First-principles data

formula & symmetry & method & remark & formation energy [eV/atom] & experimental value \\
\hline
RbAuSeSO8 & P1 & LDA & - & -1.27 & - \\
GaAuO3 & Cmmm & r2SCAN & - & -1.09 & - \\
BaAg2SiSTe3 & Cm & r2SCAN+rVV10 & - & -0.72 & - \\
CaMg3Ge8 & R-3m & MACE-MPA-0 (machine-learned potential) & - & -0.17 & - \\
CdCu4 & I4/m & PBEsol & - & 0.05 & - \\
TiRu & Cmmm & PBEsol & - & -0.40 & TiRu (Pm-3m): formation enthalpy = -154 kJ/mol (by calorimetry) \\
ZrCo3B & Pm-3m & RPA@PBEsol & doubtful: it includes the strain energy of another functional's geometry & -0.32 & - \\
Ga4Te3Se & Pm & r2SCAN+D3(BJ) & - & -0.48 & - \\
Li2AlInSe4 & I-4 & r2SCAN & - & -1.16 & - \\
Hf2PtNiGe2 & P-4m2 & PET-OMat-S (machine-learned potential) & - & -0.84 & - \\
Ag2CaPbCl6 & R3 & r2SCAN & - & -1.48 & - \\
AuPt2 & P-3m1 & HSE06 & doubtful: it includes the strain energy of another functional's geometry & 0.03 & - \\
CuHfAs2 & R-3m & PBEsol & - & -0.26 & - \\
CsNa2Au3 & P4/mmm & LDA & doubtful: it includes the strain energy of another functional's geometry & -0.15 & - \\
CsGeSbBr6 & P312 & PBEsol & - & -1.02 & - \\
Ba2Y2Zn3Ag5 & P1 & PET-OMat-S (machine-learned potential) & - & -0.25 & - \\